Calculated properties

- Y2Al3B3N8 (Pm, monoclinic): LAK (remark: doubtful) electron band mass 0.48 m₀
- La3AlP (Pm-3m): PET-MAD-S 1.6 (machine-learned potential) average volume per atom 34 A^3/atom
- CePd2Si2 (I4/mmm, tetragonal): LDA (VWN) DOS at EF 1.129 states/eV per atom, highest spin magnetic moment among all atomic sites 0.064 μ_B; vs experimental value: ordered moment 0.62 μB (ThCr2Si2-type tetragonal, for Ce, neutron diffraction)
- SrAg2Si2 (I4/mmm, tetragonal): r2SCAN electronic DOS in a window of about ±0.2 eV centered on the Fermi energy 0.279 states/eV per atom
- TiMo7 (P2/m, monoclinic): EAM (force field) K0 235 GPa
- HGaO2 (Pmn2_1, orthorhombic), fixed HInO2 cell: B3LYP computed Eg 3.4 eV; vs experimental value: HGaO2 (α, orthorhombic, Pnma): optical gap 5.27 eV (direct allowed, sol-gel film on quartz annealed at 300 C, UV-VIS absorption)
- L12 HfRh3, biaxially strained by -3.6% in the (001) plane: r2SCAN+SOC average volume per atom 14 A^3/atom; vs experimental value: unstrained HfRh3 (Pm-3m): volume 14.96 Å³/atom (diffraction)
- ZnSe, +1.2% [110] uniaxial strain: GLLB-SC hole eff. mass (directional harmonic avg.) 0.272 m₀; vs experimental value: unstrained ZnSe (zincblende, F-43m): hole mass 0.6 m_e
- Ga5Al3N8 (Cm): GLLB-SC computed Eg 4.3 eV
- TiSn3S8 (R-3m, rhombohedral), +1% [1-100] uniaxial strain: HSE06 computed Eg 1.4 eV
- La2LuAlO6 (Pm, monoclinic): PBE (remark: doubtful: it includes the strain energy of another functional's geometry) formation energy from the elements -3.3 eV/atom
- trigonal Se: HSE06 computed minimum direct band gap 1.146 eV; vs experimental value: smallest direct gap 1.95 eV (at an unstated temperature)